{"formula": "LaGdMoO6", "sg": "C222", "xc": "DFT (r2SCAN)", "maximum atomic magnetic moment μ_max [μB]": 6.85, "μ0M [T]": 0.00, "ferromagnetic stabilization energy relative to the lowest competing magnetic order [meV per magnetic atom]": -2}
{"formula": "Be2Ir2U", "sg": "I4/mmm, no. 139", "xc": "DFT (r2SCAN)", "maximum atomic magnetic moment μ_max [μB]": 2.06, "μ0M [T]": 0.36, "absolute DOS spin polarization at EF [%]": 72, "ferromagnetic stabilization energy relative to the lowest competing magnetic order [meV per magnetic atom]": 48}
{"formula": "rocksalt chromium nitride", "xc": "DFT (r2SCAN)", "maximum atomic magnetic moment μ_max [μB]": 2.33, "μ0M [T]": 0.00, "ferromagnetic stabilization energy relative to the lowest competing magnetic order [meV per magnetic atom]": -249, "lab value": "ordered moment = 2.4 μB (for Cr, in the orthorhombic phase below the Néel point, by neutron diffraction)"}
{"formula": "CrKOF2", "sg": "P4/mmm, no. 123", "xc": "DFT (PBE)", "maximum atomic magnetic moment μ_max [μB]": 2.36, "μ0M [T]": 0.53, "absolute DOS spin polarization at EF [%]": 100, "ferromagnetic stabilization energy relative to the lowest competing magnetic order [meV per magnetic atom]": 75}
{"formula": "MnNiSe2", "sg": "R3m, no. 160", "xc": "DFT (r2SCAN)", "maximum atomic magnetic moment μ_max [μB]": 4.09, "μ0M [T]": 0.00, "ferromagnetic stabilization energy relative to the lowest competing magnetic order [meV per magnetic atom]": -190}
{"formula": "Co3F10", "sg": "P-1, no. 2", "xc": "r2SCAN+U", "maximum atomic magnetic moment μ_max [μB]": 3.09, "μ0M [T]": 0.21, "ferromagnetic stabilization energy relative to the lowest competing magnetic order [meV per magnetic atom]": -88}
{"formula": "AuCuPd4Eu2", "sg": "P4/mmm, no. 123", "xc": "DFT (r2SCAN)", "maximum atomic magnetic moment μ_max [μB]": 6.60, "μ0M [T]": 0.00, "absolute DOS spin polarization at EF [%]": 0.0, "ferromagnetic stabilization energy relative to the lowest competing magnetic order [meV per magnetic atom]": -7}
{"formula": "ZrULi4N4", "sg": "C2/m, no. 12", "xc": "DFT (r2SCAN)", "maximum atomic magnetic moment μ_max [μB]": 1.41, "μ0M [T]": 0.00, "absolute DOS spin polarization at EF [%]": 0.0, "ferromagnetic stabilization energy relative to the lowest competing magnetic order [meV per magnetic atom]": -4}
{"formula": "CoCuKS2", "sg": "Cccm, no. 66", "xc": "DFT (PBE)", "maximum atomic magnetic moment μ_max [μB]": 1.94, "μ0M [T]": 0.00, "absolute DOS spin polarization at EF [%]": 0.0, "ferromagnetic stabilization energy relative to the lowest competing magnetic order [meV per magnetic atom]": -21}
{"formula": "Ca3FeIrO6", "sg": "R-3c", "xc": "DFT (r2SCAN)", "maximum atomic magnetic moment μ_max [μB]": 3.81, "μ0M [T]": 0.00, "ferromagnetic stabilization energy relative to the lowest competing magnetic order [meV per magnetic atom]": -2}
{"formula": "kagome FeSn", "sg": "P6/mmm", "xc": "DFT (r2SCAN)", "maximum atomic magnetic moment μ_max [μB]": 2.60, "μ0M [T]": 0.76, "absolute DOS spin polarization at EF [%]": 7, "ferromagnetic stabilization energy relative to the lowest competing magnetic order [meV per magnetic atom]": 12, "lab value": "ordered moment = 1.5 μB (B35, for Fe, 77 K)"}
{"formula": "MnZnN2", "sg": "I-42d, no. 122", "xc": "DFT (r2SCAN)", "maximum atomic magnetic moment μ_max [μB]": 2.59, "μ0M [T]": 0.78, "absolute DOS spin polarization at EF [%]": 97, "ferromagnetic stabilization energy relative to the lowest competing magnetic order [meV per magnetic atom]": 22}
{"formula": "EuRe2B6", "sg": "Immm", "xc": "DFT (r2SCAN)", "maximum atomic magnetic moment μ_max [μB]": 6.56, "μ0M [T]": 0.81, "absolute DOS spin polarization at EF [%]": 33, "ferromagnetic stabilization energy relative to the lowest competing magnetic order [meV per magnetic atom]": 5}
{"formula": "Cs2CoF6 (cesium hexafluorocobaltate(IV))", "sg": "Fm-3m, no. 225", "xc": "DFT (r2SCAN)", "maximum atomic magnetic moment μ_max [μB]": 0.83, "μ0M [T]": 0.07, "ferromagnetic stabilization energy relative to the lowest competing magnetic order [meV per magnetic atom]": 4}
{"formula": "KVI3", "sg": "Fddd", "xc": "r2SCAN+U+rVV10", "maximum atomic magnetic moment μ_max [μB]": 2.73, "μ0M [T]": 0.18, "ferromagnetic stabilization energy relative to the lowest competing magnetic order [meV per magnetic atom]": 5}
{"formula": "Ni2LiO4", "sg": "Imma, no. 74", "xc": "DFT (r2SCAN)", "maximum atomic magnetic moment μ_max [μB]": 0.82, "μ0M [T]": 0.18, "ferromagnetic stabilization energy relative to the lowest competing magnetic order [meV per magnetic atom]": 2}